PbH2GeO4 (space group I-42d) | HSE06@PBE | calculated band gap Eg: 5.2 eV
ordered Ge0.75Si0.25O2 (space group C2/m, No. 12) | PBEsol (remark: doubtful: it includes the strain energy of another functional's geometry) | relative energy vs. P2/m ordering: -2.807 meV atom⁻¹
TiTaC2 (space group P4/mmm, No. 123) | PBEsol | volumetric mass density: 10.00 g/cm3 | nearest-neighbor distance averaged over all atoms: 2.183 angstrom
La2ZrN2S2 (space group P-6m2) | PBE | electron band mass: 0.30 m_0
Sr2HfRuO6 (space group P4/mcc, No. 124) | PBEsol | density of states N(E) averaged over approximately EF ± 0.4 eV: 0.466 states/eV per atom | highest spin magnetic moment among all atomic sites: 0.000 Bohr magnetons
HfSnS4 (space group P-4m2), at 6 GPa | PBEsol | lattice parameter a: 4.255 angstrom | lattice parameter c: 6.464 angstrom | volumetric mass density: 6.037 g/cm3 | nearest-neighbor distance averaged over all atoms: 2.467 angstrom | shortest Hf–X distance (X in the first shell): 2.433 angstrom | maximum first-shell bond length around hafnium: 2.433 angstrom
rock-salt BaS (space group Fm-3m), -1% uniaxial strain along [110] | PW91 | average volume per atom: 33 Å^3/atom [lab value: unstrained BaS (Fm-3m): volume = 32.58 Å³/atom (diffraction)]
BaSrHfPbO6 (space group Pmm2, No. 25) | LDA (remark: doubtful: it includes the strain energy of another functional's geometry) | E_form: -2.8 eV atom⁻¹